DFT results

Task: estimate the LDA result for TaWRu2 [#47].
Answer: average DOS within approximately ±0.2 eV of the Fermi level 1.022 states/eV per atom and Fermi-surface average of v_F 4.394 10⁵ m/s

Q: What does RPBE give for NiVSbO6 [#9] (remark: not the ground state; doubtful: it includes the strain energy of another functional's geometry)?
A: The ΔE_f is -1.3 eV atom⁻¹.

Q: What does PBE+D3 give for CaCd2P2 [#164] (6 GPa)?
A: The hole conductivity effective mass (directional harmonic mean) is 0.203 m_0.

Q: What does PET-OMat-S (machine-learned potential) give for zircon-type LuVO4 [I41/amd] (remark: without LO-TO splitting)?
A: The ω_max(Γ) is 878 cm-1.
As measured, LuVO4 (I41/amd) has a highest zone-centre phonon of 900 cm⁻¹ (single crystal, polarized micro-Raman spectroscopy).

Task: estimate the GGA-PBE result for trigonal Cs3Sb2Br9 (+1% [1-100] uniaxial strain) (remark: without LO-TO splitting).
Answer: ω_max(Γ) 197 cm-1
As measured, unstrained Cs3Sb2Br9 (trigonal layered halide perovskite, P-3m1) has a highest zone-centre phonon of 210.9 cm⁻¹ (powder, Raman scattering).

Task: estimate the GGA-PBE result for SrPbSc4O8 [Amm2].
Answer: m_e* 0.89 m_0

Task: estimate the GGA-PBEsol result for a two-dimensional (2D) nanosheet of InSbTe3 (in-plane ε_xx = ε_yy = +1.5%) (remark: doubtful).
Answer: ionization potential (IP) 5.0 eV

Task: estimate the optB86b-vdW result for VSnTe4 [P2/m].
Answer: average DOS within approximately ±0.4 eV of the Fermi level 0.671 states/eV per atom and highest spin magnetic moment among all atomic sites 1.014 μ_B